When SiO(SeO3) (Pnma, No. 62) is calculated with HSE06 hybrid DFT, the calculated smallest direct gap is 5.84 eV. When NaTaSe2 (P63/mmc, No. 194) is calculated with HSE06 hybrid DFT, the calculated smallest direct gap is 1.70 eV, the density is 7.49 g/cc and the energy relative to competing phases is -9 meV per atom. We ran HSE06 hybrid DFT on Sr6ScGa(BO3)6 (R-3, No. 148) and found that its calculated smallest direct gap is 6.83 eV. We ran r2SCAN meta-GGA on NaBaMgGaSe2S2 (P-4, No. 81) and found that its calculated smallest direct gap is 3.16 eV. When LiGeB3 (Pa-3, No. 205) is calculated with r2SCAN meta-GGA, the calculated smallest direct gap is 2.24 eV. When BaMgZnGa2N4 (P2/m, No. 10) is calculated with DFT-LDA, the calculated smallest direct gap is 1.56 eV. We ran HSE06 hybrid DFT on BaZn2Se3 (Pmn21, No. 31) and found that its calculated smallest direct gap is 2.45 eV. When MgThV2O8 (Pc, No. 7) is calculated with r²SCAN+U, the calculated smallest direct gap is 3.84 eV. When Ba3GaN3 (P21/c, No. 14) is calculated with HSEsol, the calculated smallest direct gap is 2.33 eV, the density is 6.48 g/cc and the energy relative to competing phases is 51 meV per atom. We ran HSE06 hybrid DFT on ordered NaMg0.5Cd1.5AlTe4 (P1, No. 1) and found that its calculated smallest direct gap is 2.34 eV, its density is 4.41 g/cc and its energy relative to competing phases is 13 meV per atom. When ordered ReSe0.5S1.5 (P-1, No. 2) is calculated with HSE06 hybrid DFT, the calculated smallest direct gap is 1.49 eV. We ran HSE06 hybrid DFT on KYTe2 (R-3m, No. 166) and found that its calculated smallest direct gap is 3.03 eV and its calculated SOC-corrected band gap is 1.66 eV. When CsK2TaTe4 (Pnma, No. 62) is calculated with HSE06 hybrid DFT, the calculated smallest direct gap is 2.10 eV. We ran HSE06 hybrid DFT on SrTiO3 (strontium titanate) (R-3c, No. 167) and found that its calculated smallest direct gap is 3.41 eV, its density is 5.16 g/cc and its energy relative to competing phases is -35 meV per atom. In the lab, SrTiO3 (Pm-3m) shows a density of 5.12 g/cm³ (293 K). In the lab, SrTiO3 (cubic perovskite, Pm-3m) shows a smallest direct gap of 3.75 eV (Γ-Γ). When LiSbO2 (P21/c, No. 14) is calculated with HSE06 hybrid DFT, the calculated smallest direct gap is 4.31 eV. When K2CuVSe2S2 (C2/c, No. 15) is calculated with HSE06 hybrid DFT, the calculated smallest direct gap is 2.27 eV. We ran HSE06 hybrid DFT on NH4LiSeO4 (Pna21, No. 33) and found that its calculated smallest direct gap is 6.14 eV. We ran HSE06 hybrid DFT on Cs3AsTe3 (P213) and found that its calculated smallest direct gap is 2.24 eV. We ran HSE06 hybrid DFT on InSb2S4Cl (C2/m, No. 12) and found that its calculated smallest direct gap is 1.94 eV and its calculated SOC-corrected band gap is 1.85 eV. When Ca2Si (dicalcium silicide) (P63/mmc, No. 194) is calculated with HSE06+D3, the calculated smallest direct gap is 0.89 eV, the density is 2.01 g/cc and the energy relative to competing phases is 576 meV per atom. Measurements on Ca2Si (PbCl2 type, Pnma) find a density of 2.17 g/cm³. Measurements on Ca2Si (Pnma) find a band gap of 0.9 eV (298 K, from conductivity slope or optical absorption edge, not stated which). When PtSnO4 (P2/m) is calculated with HSE06 hybrid DFT, the calculated smallest direct gap is 1.54 eV. We ran r²SCAN+U on Cs2HfMo3O12 (R32, No. 155) and found that its calculated smallest direct gap is 3.19 eV. We ran HSE06 hybrid DFT on K3V5O14 (potassium pentavanadate) (P-1, No. 2) and found that its calculated smallest direct gap is 3.72 eV. When rocksalt magnesium telluride is calculated with HSE06 hybrid DFT, the calculated smallest direct gap is 3.09 eV. As measured, MgTe (F-43m) has a band gap of 3.5 eV (quoted in the Experimental column of Table 1). When Ta2V4O9 (C2/c, No. 15) is calculated with r²SCANh, the calculated smallest direct gap is 1.62 eV, the calculated SOC-corrected band gap is 1.57 eV, the density is 7.16 g/cc and the energy relative to competing phases is 19 meV per atom. When CsZr2Ti3NbO13 (P21/m, No. 11) is calculated with HSE06 hybrid DFT, the calculated smallest direct gap is 4.87 eV, the calculated SOC-corrected band gap is 4.74 eV, the density is 4.36 g/cc and the energy relative to competing phases is 73 meV per atom. When GeSeS (I212121, No. 24) is calculated with HSE06 hybrid DFT, the calculated smallest direct gap is 2.91 eV. We ran HSE06 hybrid DFT on La4O4S3 (Amm2, No. 38) and found that its calculated smallest direct gap is 3.39 eV and its calculated SOC-corrected band gap is 3.39 eV. When CsAmO4 (P21/c, No. 14) is calculated with HSE06 hybrid DFT, the calculated smallest direct gap is 1.20 eV. When Mg2SnTa2O9 (Cc, No. 9) is calculated with HSE06 hybrid DFT, the calculated smallest direct gap is 4.83 eV and the density is 7.00 g/cc. When WOI4 (I4/m, No. 87) is calculated with HSE06 hybrid DFT, the calculated smallest direct gap is 0.31 eV. When AlTaO4 (aluminum tantalate) (C2/m, No. 12) is calculated with HSE06 hybrid DFT, the calculated smallest direct gap is 6.11 eV and the calculated SOC-corrected band gap is 5.78 eV.